Calculated properties

Experimentally, K3Hg11 (Immm) has a volume of 27.21 Å³/atom (diffraction). r2SCAN meta-GGA gives K3Hg11 (Immm) a volume of 29.5 Å³ per atom.
Meep, on r2SCAN predicts that GaHf₄N₂ (P6₃/mmc) has a wire-grid polarisation extinction ratio for 365 nm light of 26.1 dB and a transmittance of the wire-grid polariser at a wavelength of 365 nm of 65 %.
r2SCAN meta-GGA gives Mg₆SiO₈ (Fm3̄m) a κL along a at room temperature (BTE, r2SCAN) of 16.98 W m⁻¹ K⁻¹, a phonon thermal conductivity along b at room temperature from r²SCAN Boltzmann transport calculations of 16.98 W m⁻¹ K⁻¹, a lattice thermal conductivity along the c axis at room temperature (BTE, r2SCAN) of 16.98 W m⁻¹ K⁻¹, a κ-weighted median phonon MFP (r2SCAN, BTE, 300 K) of 42.0 nm, an isotope-pure κph at room temperature, averaged over directions (BTE, r2SCAN) of 17.54 W m⁻¹ K⁻¹ and a four-phonon contribution to the total scattering rate of heat-carrying phonons at room temperature (BTE, r2SCAN) of 3.3 %.
r2SCAN+rVV10 predicts that NbBr₂Cl₂ (Immm) has a κL along a at room temperature (BTE, r2SCAN) of 4.58 W m⁻¹ K⁻¹, a phonon thermal conductivity along b at room temperature from r²SCAN Boltzmann transport calculations of 0.71 W m⁻¹ K⁻¹, a lattice thermal conductivity along the c axis at room temperature (BTE, r2SCAN) of 0.55 W m⁻¹ K⁻¹, a κ-weighted median phonon MFP (r2SCAN, BTE, 300 K) of 12.1 nm, an isotope-pure κph at room temperature, averaged over directions (BTE, r2SCAN) of 1.97 W m⁻¹ K⁻¹ and a four-phonon contribution to the total scattering rate of heat-carrying phonons at room temperature (BTE, r2SCAN) of 27.8 %.
HSE06 hybrid DFT gives NaGaH₄ (sodium gallium hydride) (Cmcm) a theoretical Eg (direct) of 6.22 eV.
r2SCAN+rVV10 gives a (1 0 1)-oriented surface of CrLaSe₃ (Pnma) a surface energy of 0.85 J/m2.
AMSET without the carriers' screening of phonons (r2SCAN's bands fitted to HSE06's, with spin-orbit coupling) gives Cd₂SiS₄ (I4̄2m) a μe (AMSET, 600 K) of 31 cm² V⁻¹ s⁻¹, an AMSET-calculated power factor (PF) at 600 K, maximised over electron concentration of 2.6 μW/(cm K²), an AMSET-predicted Seebeck coefficient α at 600 K for 10¹⁹ cm⁻³ electron doping of -221 uV/K, a maximum figure of merit zT under electron doping at 600 K using an assumed lattice thermal conductivity of 0.13, an electron drift mobility along the second-best axis at T = 600 K from AMSET of 32 cm² V⁻¹ s⁻¹ and an intrinsic electron–polar-phonon scattering rate at 600 K of 198.9 per ps.
rev-vdW-DF2 predicts that ScBiS₃ (Pnma) has a mass density of 5.22 g/cc and an energy above the convex hull of competing phases of 19 meV/atom.
the Boltzmann equation for a metal (r2SCAN, scaled by Ziman's formula, with PBEsol's spin-orbit correction) predicts that SnZrTe (P4/nmm) has a Ziman resistivity ρe-ph at T = 77 K (r²SCAN plus SOC correction, if any) of 6.11 μΩ cm.
ensemble Monte Carlo (on r2SCAN's valleys corrected by HSE06, with an input set by hand) predicts that Ga₂Mg₃Se₆ (C2) (bands: hse06, direction: fastest, kelvin: 300, field: 100, length: 50, alpha: 3.04) (remark: with an input chosen by hand) has a transient electron drift velocity averaged over the initial 50 nm at 100 kV/cm of 1.38 10⁷ cm/s and a Monte Carlo electron mobility along the field of 330 cm² V⁻¹ s⁻¹.
DFT (PBEsol) predicts that TiGeO₄ (Cmmm) (temperature: 300) has a phonon thermal conductivity κph in the best heat-conducting direction at room temperature (Boltzmann transport, PBEsol functional) of 24.32 W m⁻¹ K⁻¹, an average lattice thermal conductivity of the isotopically pure crystal at room temperature (BTE, PBEsol) of 16.72 W m⁻¹ K⁻¹, a four-phonon scattering fraction for heat-carrying phonons at room temperature (BTE, PBEsol) of 8.0 %, a MFP above which phonons contribute half of κL at room temperature from the Boltzmann transport equation with PBEsol of 21.0 nm, a PBEsol lattice thermal conductivity κa at room temperature from the Peierls–Boltzmann equation of 10.65 W m⁻¹ K⁻¹ and a κL along b at room temperature (BTE, PBEsol) of 14.46 W m⁻¹ K⁻¹.
a photodiode's simulation (drift-diffusion, with HSE06's gap and AMSET on r2SCAN's bands) predicts that Al₂Se₂S (Imm2) has a photodiode 3 dB bandwidth of 5.57 GHz, a η × f_3dB of 5.57 GHz, a saturation current density J_sat of 281.3 A/cm² and a QE (λ = 193 nm) of 100 %.
r2SCAN meta-GGA gives RuTi₃ (Fm3̄m) a mass density of 6.46 g/cc, an energy above the convex hull of competing phases of 76 meV/atom, a crystal binding energy relative to isolated atoms of 5.44 eV per atom and an electronic density of states at the Fermi level N(EF) of 0.64 per eV per atom.
Boltzmann equation in r2SCAN gives BeZnSi2P4 (I-4) an off-diagonal share of the lattice thermal conductivity at room temperature from r2SCAN Boltzmann transport of 0.17 %, a κL,max/κL,min at room temperature (r2SCAN, BTE) of 1.08, a r2SCAN BTE phonon thermal conductivity κph in the direction of poorest heat conduction at room temperature of 37.65 W m⁻¹ K⁻¹, a mean relative phonon linewidth at room temperature (BTE, r2SCAN) of 0.37 % and an average lattice thermal conductivity at room temperature from the Boltzmann transport equation with r2SCAN of 39.59 W m⁻¹ K⁻¹.
DFT (PBEsol) predicts that a (1 0 0)-oriented surface of AlOs (Pm3̄m) has a surface energy of 2.99 J/m2.
r2SCAN meta-GGA gives Ag₅Sc (C2/m) a K0 of 97 GPa.
r2SCAN meta-GGA predicts that SnGa₃Ni₁₂ (P4/mmm) has a K0 of 198 GPa.
G0W0 with the Bethe-Salpeter equation (from r2SCAN) predicts that NaAg3HfTe4 (P-43m) (remark: estimated for the indirect exciton, with the direct one at 2.77 eV) has a theoretical Eg^opt (G0W0+BSE) of 2.36 eV.
r2SCAN, with independent particles gives Bi₃Gd₅ (P6₃/mcm) (gap: HSE06, wavelength: 365, period: 100, width: 30, height: 150) a n_film(365 nm) of 2.78 and a 365 nm k value of the film of 2.18.
r2SCAN, with independent particles gives FeAl5 (I4/mcm) a 193 nm k value of the film of 2.54 and a n_film(193 nm) of 0.74.
Boltzmann equation in r2SCAN, with Cd's mass set to 200.6 predicts that BeCdSe₂ (I4̄2d) (temperature: 300, mass of: Cd, mass: 200.6) has a κl,avg (300 K, BTE, r2SCAN, mass of one element modified) of 5.48 W m⁻¹ K⁻¹, a phonon thermal conductivity κph in the highest-κ direction at room temperature, from the Boltzmann equation with r2SCAN and a modified mass for one element of 5.82 W m⁻¹ K⁻¹, a smallest principal component of the lattice thermal conductivity tensor at room temperature from the Boltzmann transport equation with r²SCAN and a modified mass for one element of 4.81 W m⁻¹ K⁻¹, a ratio of κph along the most conductive direction to that along the least conductive at room temperature with one element assigned a different mass (Boltzmann transport, r²SCAN meta-GGA) of 1.21, a r2SCAN BTE isotope-pure κph at room temperature, averaged over directions, with one element assigned a different mass of 5.63 W m⁻¹ K⁻¹ and an average frequency-normalised phonon broadening at room temperature from Boltzmann transport in r2SCAN with a modified mass for one element of 1.17 %.
r2SCAN meta-GGA gives CoHoGe₃ (Cmmm) a relative width of the superconducting gap distribution on the Fermi surface (r2SCAN functional) of 109 %, an intrinsic coherence length ξ0 from r²SCAN of 125 nm, an intrinsic London penetration depth calculated with r²SCAN of 67 nm, a r2SCAN product λ⟨ω²⟩ of EPC constant and mean square phonon frequency of 189 meV² and an ω_log (r2SCAN) of 13.2 meV.
HSE06 hybrid DFT predicts that Au₃Lu₃Sb₄ (I4̄3d) has a theoretical band gap of 0.98 eV.
r2SCAN+rVV10 predicts that a (0 1 0)-oriented surface of cyclododecasulfur (sulfur) has a surface energy of 0.14 J/m2.
r2SCAN meta-GGA predicts that a (2 0 1)-oriented surface of RuNi₂Ca₄C₅ (C2) (spin polarization neglected) has an electron work function of 3.12 eV.
r2SCAN+rVV10 gives LiSiS₂ (P2/c) a volume of 21.2 Å³ per atom.
HSE06 with spin-orbit coupling where it matters, over all directions gives SbCl₄F (I4̄) a me* of 0.67 mₑ.
HSE06 hybrid DFT predicts that Zn₂BaO₃ (Immm) (temperature: 300) has a maximum directional lattice thermal conductivity κ_lat at room temperature (BTE with HSE06 force constants) of 4.08 W m⁻¹ K⁻¹, a HSE06-BTE average κ_lat at room temperature with no isotope scattering of 3.87 W m⁻¹ K⁻¹, a HSE06-BTE ratio of four-phonon to total scattering for heat-conducting modes at room temperature of 9.1 %, a phonon MFP at 50% of cumulative κL at room temperature from the HSE06 Boltzmann transport equation of 18.7 nm, a lattice thermal conductivity κa at room temperature (Boltzmann transport, HSE06 hybrid functional) of 4.08 W m⁻¹ K⁻¹ and a BTE-calculated LTC along the b axis at room temperature using HSE06 of 3.73 W m⁻¹ K⁻¹.
strained cells' stresses (r2SCAN+rVV10) predicts that In₄BaSe₇ (Pmn2₁) has a longitudinal elastic constant cl (input to AMSET) of 35 GPa.
HSE06 hybrid DFT predicts that 2H-NbLiS₂ has a theoretical band gap of 1.14 eV.
the Boltzmann equation for a metal (r2SCAN, scaled by Ziman's formula, with PBEsol's spin-orbit correction) gives TaGe₂ (tantalum digermanide) (P6₂22) a Ziman resistivity ρe-ph at T = 77 K (r²SCAN plus SOC correction, if any) of 6.86 μΩ cm.
r2SCAN meta-GGA predicts that SnPbO₄ (I4̄) has a theoretical band gap of 1.67 eV.